Calculated properties

Crystal & Symmetry & System & experimental value & Functional & Remark & Result \\
\hline
Mo₃Na₂S₄ & P1̄ & neutral sulfur vacancy (VS), S-rich & - & r²SCAN & - & defect formation enthalpy ΔH_f 3.72 eV \\
Pd₂LaGe & Pnma & - & - & r²SCAN & - & density 8.86 g cm⁻³; decomposition energy (negative if stable) 3 meV/atom; atomization energy per atom 4.92 eV atom⁻¹; Fermi-level density of states 0.40 per eV per atom \\
HfTa₂O₁₁P₂F₂ & P2₁ & start: r²SCAN & - & G0W0@r2SCAN & - & lowest direct r2SCAN+G0W0 bandgap 5.14 eV; energy difference between the lowest direct and fundamental quasiparticle gaps (G₀W₀, r²SCAN starting point) 0.00 eV \\
CaHfB₂O₆ & R3̄ & - & - & HSE & - & volume 11.3 Å^3/atom \\
Ni₂BaP₄ & Cccm & - & - & r²SCAN & - & magnetic moment per atom 0.00 μ_B/atom \\
(112̄1) Pd₅Sr surface & P6/mmm & - & - & r²SCAN & - & work function φ 4.21 eV \\
Cs₄AsO₃ & P3̄m1 & - & - & r2SCAN+rVV10 & - & density 3.66 g cm⁻³; atomization energy per atom 3.32 eV atom⁻¹; Fermi-level density of states 0.35 per eV per atom \\
Cd₇BeSi₈As₁₂P₄ & P1 & - & - & B3LYP & - & magnetic moment per atom 0.00 μ_B/atom \\
MgCu₂Na₂Si₂Se₆ & C2 & - & - & r2SCAN+rVV10 & - & volume 22.2 Å^3/atom \\
(100) manganous oxide surface & I4̄m2 & on: cation & - & r2SCAN+U & with the H2O split & E_ads(H₂O) on a metal or metalloid ion -1.26 eV; adsorption energy difference (CO minus H₂O) at a metal or metalloid cation site 0.70 eV \\
In₅LiSe₄S₄ & F4̄3m & - & - & r2SCAN+rVV10 & - & calculated bandgap energy 0.92 eV \\
Zn₃AsTe₂ & Imm2 & - & - & r2SCAN+rVV10 & - & elastic shear modulus 16 GPa; modulus of elasticity in tension 43 GPa \\
GaSi₃C₃N & Amm2 & - & - & r²SCAN & - & volume 10.5 Å^3/atom \\
(111̄) Ti₈GeSi₇ surface & P1̄ & - & - & r²SCAN & - & work function φ 3.95 eV \\
rhombohedral LaAlO3 & R-3c & - & density = 6.532 g/cm³ (perovskite, from unit-cell volume) & r²SCAN & - & density 6.51 g cm⁻³; decomposition energy (negative if stable) -69 meV/atom; atomization energy per atom 6.83 eV atom⁻¹ \\
HfBa₃O₅ & P4/mmm & - & - & r²SCAN & - & elastic shear modulus 56 GPa; modulus of elasticity in tension 142 GPa \\
PtNi₃Mg₂ & P6₃/mmc & - & - & r²SCAN & - & density 8.45 g cm⁻³; decomposition energy (negative if stable) 42 meV/atom; atomization energy per atom 4.19 eV atom⁻¹; Fermi-level density of states 0.63 per eV per atom \\
(001) Ni₃Co₂P₃ surface & I4/mmm & - & - & RPBE & on (001), next to P & dissociative adsorption barrier of gas-phase H₂ (RPBE) 1.10 eV; E_TS for H₂ dissociation in RPBE 1.10 eV; RPBE energy of H₂ fragments coadsorbed on neighboring sites -0.33 eV \\
Ta2S & Pbcm & - & volume = 17.35 Å³/atom (diffraction) & r²SCAN & - & volume 17.6 Å^3/atom \\
sodium metabismuthate & C2/m & - & NaBiO3 (R-3): volume = 14.31 Å³/atom (diffraction) & r2SCAN+rVV10 & - & volume 14.8 Å^3/atom \\
Sn₂In₂Au₅AgPd₁₀ & C2/m & - & - & r²SCAN & - & density 13.15 g cm⁻³; decomposition energy (negative if stable) 19 meV/atom; atomization energy per atom 4.00 eV atom⁻¹; Fermi-level density of states 0.18 per eV per atom \\
RbGeCl3 & Pna21 & - & - & r2SCAN+rVV10 & - & density 2.93 g cm⁻³; decomposition energy (negative if stable) 20 meV/atom; atomization energy per atom 3.29 eV atom⁻¹ \\
Mg₇GeSe₂S₆ & Fm3̄m & - & - & r2SCAN+rVV10 & - & volume 18.5 Å^3/atom \\
Cr₂Si₉C₉P₄ & P3m1 & - & - & HSE & - & magnetic moment per atom 0.00 μ_B/atom \\
W₃Ti & Immm & - & - & r²SCAN & - & density 15.74 g cm⁻³; decomposition energy (negative if stable) 23 meV/atom; atomization energy per atom 7.21 eV atom⁻¹; Fermi-level density of states 0.74 per eV per atom \\
Nb16CuGe4C8Se8 & R3m & - & - & r²SCAN & - & heat of formation -0.73 eV atom⁻¹ \\
GaAlN2 & Pmc21 & - & - & HSE & - & calculated smallest valence-to-conduction band separation at the same k-point 4.42 eV \\
dipotassium sulfide & P6̄2m & - & - & HSE & - & calculated smallest valence-to-conduction band separation at the same k-point 3.13 eV \\
ThMn₇Ag₈F₄₈ & P1 & - & - & r2SCAN+U & - & B_0 31 GPa \\
GeAs₂O₇ & P1 & - & - & r2SCAN+rVV10 & - & elastic shear modulus 42 GPa; modulus of elasticity in tension 106 GPa \\
Al₂BeSiP₄ & Pc & - & - & HSE & - & calculated bandgap energy 2.08 eV \\
LuBa₂Si₂O₂S₄F₃ & P4/mmm & - & - & HSE & - & calculated smallest valence-to-conduction band separation at the same k-point 4.05 eV; calculated band-gap energy (incl. SOC) 4.01 eV \\